Compound & Space group & Case & Method & Remark & Result & observed \\
\hline
BiAl3Te6 & P-31m & - & r2SCAN+rVV10 & - & shear modulus 16 GPa; tensile modulus 40 GPa & - \\
monoclinic CsSc13Hf6S32 & #10 & - & r2SCAN+rVV10 & - & heat of formation -2.04 eV/atom & - \\
rhombohedral Na3AgMo2O8 & #166 & - & r2SCAN & - & K_0 64 GPa & - \\
monoclinic ErScNi & #6 & - & r2SCAN & - & heat of formation -0.33 eV/atom & - \\
orthorhombic RbCu6O8 & #47 & - & r2SCAN & - & calculated band gap E_g 0.00 eV & - \\
monoclinic HfV11O30 & #6 & - & r2SCAN+U & the magnetic order is undecided & maximum on-site magnetic moment 0.75 μB; μ_0M 0.02 T; E(lowest non-FM order) − E(FM) 0.0 meV per magnetic atom & - \\
monoclinic MgSi10B2O24 & #8 & - & r2SCAN & - & E_ST (electron) 0.91 eV; electron polaron level below the CBM 2.36 eV; Mg-site electron polaron level below the conduction band edge 2.36 eV & - \\
tetragonal CuAlBPN4 (100) surface & #82 & - & r2SCAN & - & surface energy γ 2.41 J/m^2 & - \\
monoclinic Co3Ni2Pt & #5 & double counting: fixed, kelvin: 600 & r2SCAN+DMFT at 600 K with a fixed double counting & - & magnetic-ion contribution to the states at the poorer edge of the DMFT gap (0 if there is no gap or a wide band sets it) 0.00 % & - \\
triclinic In4Al4SbAs7 & #1 & - & r2SCAN+rVV10 & - & mean atomic volume 25.9 Å³/atom & - \\
rhombohedral Ba3SnSi3Se & #161 & - & r2SCAN+rVV10 & - & total magnetic moment per atom 0.00 μB per atom & - \\
CuAu-ordered InGaP2 & #115 & - & r2SCAN+rVV10 & - & D_calc 4.51 g/cm3; signed distance to the hull of all other phases (positive above) 28 meV per atom; atomisation energy per atom 3.60 eV/atom & - \\
trigonal Zr9O2N4 (10-12) surface & #165 & - & r2SCAN & - & work function φ 2.98 eV & - \\
monoclinic GdIn6GaSe20 & #4 & - & r2SCAN & - & mean atomic volume 30.3 Å³/atom & - \\
Ba2Sr2Ga2TiTeO12 & R-3m & - & r2SCAN & - & r2SCAN electronic dielectric constant 4.52 & - \\
trigonal Zr3Co5Si & #164 & - & r2SCAN & - & heat of formation -0.38 eV/atom & - \\
rhombohedral Bi31RuO48 & #146 & - & HSE06 & - & calculated minimum direct energy gap 2.10 eV; calculated band gap with SOC 2.02 eV & - \\
tetragonal SmZnAsO & #129 & - & HSE06 & 4f levels left out & calculated minimum direct energy gap 1.77 eV; calculated band gap with SOC 1.66 eV & band gap = 1.9 eV (optical) \\
NiAs-type IrSn & #194 & - & r2SCAN & - & heat of formation -0.25 eV/atom & - \\
trigonal CuMg31V15WO72 & #143 & - & r2SCAN & - & D_calc 4.05 g/cm3; signed distance to the hull of all other phases (positive above) 68 meV per atom; atomisation energy per atom 5.58 eV/atom & - \\
rhombohedral W6TeI10 (01-12) surface & #155 & - & the study of adsorption in HSE06+D4 (starting from r2SCAN+rVV10's structures) & - & ΔE_H* (HSE06+D4) -0.18 eV & - \\
tetragonal TlHo2(AsO4)3 & #88 & - & r2SCAN+rVV10 & 4f moments left out & total magnetic moment per atom 0.00 μB per atom & - \\
hexagonal WMo2C3 & #187 & - & r2SCAN & - & K_0 377 GPa & - \\
monoclinic Cs24PdTh12Se35 & #8 & - & HSEsol & - & calculated band gap E_g 2.16 eV & - \\
tetragonal AlSbSiO6 (110) surface & #102 & - & r2SCAN & - & surface energy γ 1.39 J/m^2 & - \\
AuIn & Fm-3m & - & r2SCAN & - & mean atomic volume 22.9 Å³/atom & - \\
Ta55Sb8Se10 & C2 & - & r2SCAN & - & mean atomic volume 19.2 Å³/atom & - \\
monoclinic Ti10O19 & #12 & - & PBEsol & - & mean atomic volume 11.1 Å³/atom & - \\
triclinic Li2Mg2Hg3Al2S9 (312) surface & #1 & - & r2SCAN+rVV10 & - & surface energy γ 0.63 J/m^2 & - \\
tetragonal La4Os (001) surface & #141 & - & LDA & - & work function φ 2.79 eV & - \\
trigonal BeWO4 & #152 & - & HSE06 & - & calculated band gap E_g 6.45 eV & - \\
rhombohedral CaYZn17 (10-11) surface & #160 & - & r2SCAN & - & surface energy γ 1.13 J/m^2 & - \\